Computed values

4H-SnSe2 [P63mc]
functional: r²SCAN+rVV10 and r²SCAN
remark: signs depend on the cell's orientation
piezoelectric stress coefficient (e15): 0.09 C/m²
piezoelectric stress coefficient (e31): -0.01 C/m²
piezoelectric stress coefficient (e33): 0.04 C/m²

radium iron selenide RaFe2Se4 [#87], at 300 kelvin
functional: r²SCAN+rVV10
frequency below which heat is carried (50%): 74 cm-1
frequency below which heat is carried (90%): 266 cm-1

MgTiRhGa [F-43m]
functional: r2SCAN
remark: signs depend on the cell's orientation
Pockels coefficient (r41): -0.81 pm/V

CoCO3 [R-3c]
functional: r²SCAN+U
mean linear thermal expansion at 300 K: 10.2 ppm/K
fully quasi harmonic thermal expansion at 300 K: 10.7 ppm/K
mean Gruneisen parameter at 300 K: 1.39
thermal pressure at 300 K: 3.8 MPa/K
zero point swelling: 0.95 % of volume
volume at 300 K: 9.51 Å³/atom
lab value: volume = 9.37 Å³/atom (diffraction)

KNOF2 [#62]
functional: r2SCAN
rms displacement at 298 K (O, a): 0.227 Å
rms displacement at 298 K (O, b): 0.201 Å
rms displacement at 298 K (O, c): 0.177 Å
rms displacement at 298 K (F, a): 0.188 Å
rms displacement at 298 K (F, b): 0.146 Å
rms displacement at 298 K (F, c): 0.195 Å

Mg2MnTe3 [Cc]
functional: r²SCAN+rVV10
remark: without LO-TO splitting
highest zone-center phonon frequency: 266 cm-1

copper indium fluoride CuInF6 [#148]
functional: r2SCAN
energy above hull: 9 meV/atom
cohesive energy: 3.67 eV/atom
density: 4.87 g/cm³

La2Ag2Ti3O10 [I4/mmm]
functional: r2SCAN
electronic permittivity: 5.57
refractive index: 2.36
birefringence: 0.009
reflectance below the gap: 0.164
electronic polarisability: 30.6 Å³ per formula unit
highest polar longitudinal frequency: 863 cm-1

alpha-Si3N4
functional: r2SCAN
remark: signs depend on the cell's orientation
piezoelectric stress coefficient (e11): 0.06 C/m²
piezoelectric stress coefficient (e15): -0.05 C/m²
piezoelectric stress coefficient (e31): 0.01 C/m²
piezoelectric stress coefficient (e33): 0.16 C/m²

MgBeS2 [I-42d]
functional: r2SCAN
largest shear thickness coupling k2: 1.3 %
largest clamped film e31f: 0.30 C/m²
largest harvesting figure: 1.4 GPa

LaNbO4 [I41/a], electrons
functional: r²SCAN+SOC
Seebeck coefficient at 900 K (doping 1e+18 per cm³): -835 μV/K
Seebeck coefficient at 900 K (doping 1e+19 per cm³): -637 μV/K
Seebeck coefficient at 900 K (doping 1e+20 per cm³): -438 μV/K
Seebeck coefficient at 900 K (doping 1e+21 per cm³): -239 μV/K

yttrium chromium oxide Y3CrO6 [#148], at 300 kelvin
functional: r²SCAN+U
median free path (heat carriers): 130 nm
median speed (heat carriers): 3.5 km/s
median lifetime (heat carriers): 30 ps

magnesium molybdenum oxide Mg3MoO6 [#146], at 300 kelvin
functional: r2SCAN
lattice thermal conductivity: 6.5 W/(m K)
isotopically pure lattice thermal conductivity: 6.6 W/(m K)
lattice thermal conductivity in 100 nm grains: 4.5 W/(m K)
lattice thermal diffusivity: 2.2 mm²/s
isochoric heat capacity: 2.92 MJ/(m³ K)
heat capacity weighted anharmonic linewidth percent of frequency: 2.0

Zr-Zn compound Zr2Zn [#139], Zn 2p level, reference: zinc, in space group 194
functional: r2SCAN
binding energy from the Fermi level: 1021.18 eV
binding energy shift: -0.62 eV
initial state part of the shift: -0.36 eV
screening part of the shift: -0.27 eV

mercury cadmium telluride HgCdTe2 [#31], at 300 kelvin
functional: r²SCAN+rVV10
lattice thermal conductivity (a): 0.76 W/(m K)
lattice thermal conductivity (b): 0.59 W/(m K)
lattice thermal conductivity (c): 0.67 W/(m K)

yttrium tungsten boride YWB4 [#55]
functional: r2SCAN
mean linear thermal expansion (100 K): 1.8 ppm/K
mean linear thermal expansion (200 K): 3.7 ppm/K
mean linear thermal expansion (300 K): 5.1 ppm/K
mean linear thermal expansion (400 K): 5.9 ppm/K
mean linear thermal expansion (500 K): 6.5 ppm/K
mean linear thermal expansion (700 K): 7.0 ppm/K

K3SbO3 [P213]
functional: r2SCAN
elastic constant (C11): 33.5 GPa
elastic constant (C12): 17.9 GPa
elastic constant (C44): 12.6 GPa

C16H16N2O10Zn [#1], hole-type charge carriers
functional: r²SCAN+SOC
remark: The holes are so heavy that they may hop rather than move in bands, which the calculation assumes
Seebeck coefficient at 900 K (doping 1e+18 per cm³): 837 μV/K
Seebeck coefficient at 900 K (doping 1e+19 per cm³): 639 μV/K
Seebeck coefficient at 900 K (doping 1e+20 per cm³): 440 μV/K
Seebeck coefficient at 900 K (doping 1e+21 per cm³): 242 μV/K

thorium aluminum hydride Th2AlH4 [#140], hole-type charge carriers
functional: HSE06+SOC
highest power factor over relaxation time (300 K): 0.53 ×10¹⁰ W/(m K² s)
highest power factor over relaxation time (600 K): 1.4 ×10¹⁰ W/(m K² s)
highest power factor over relaxation time (900 K): 1.8 ×10¹⁰ W/(m K² s)

HfTi2N [Cmmm]
functional: r2SCAN
remark: without LO-TO splitting
highest zone-center phonon frequency: 644 cm-1

iron scandium fluoride FeScF6 [#148]
functional: r²SCAN+U
volume: 14.0 Å³/atom

YAl2N3 [Cmc21]
functional: r2SCAN
spontaneous polarisation: 97.6 μC/cm²
switching barrier upper bound: 158 meV/atom
polar well depth upper bound: 158 meV/atom
ideal switching field upper bound: 33.8 MV/cm
non-polar reference's energy above the crystal: 158 meV/atom

ilmenite-type CdGeO3
functional: r2SCAN
rms displacement along one axis at 0 K (Cd): 0.037 Å
rms displacement along one axis at 0 K (Ge): 0.034 Å
rms displacement along one axis at 0 K (O): 0.053 Å

K3(CO3)F [#167], negative charge carriers (e⁻)
functional: r²SCAN+SOC
Seebeck coefficient at 900 K (doping 1e+18 per cm³): -567 μV/K
Seebeck coefficient at 900 K (doping 1e+19 per cm³): -370 μV/K
Seebeck coefficient at 900 K (doping 1e+20 per cm³): -183 μV/K